First-principles data

1. tetragonal BaLaO₂Cl [P4mm]: PET-MAD-S 1.6+D3(BJ) (machine-learned potential) (remark: without LO-TO splitting) highest zone-center phonon 391 cm⁻¹
2. gray Se, +0.75% uniaxial strain along [1-100]: rVV10 (remark: doubtful: it relaxed to a cell whose proportions differ from the given one's by over 8%; without LO-TO splitting) highest zone-center phonon 194 cm⁻¹; vs experimental value: unstrained Se (trigonal, P3121): highest zone-centre phonon 233 cm⁻¹ (vibrational spectroscopy)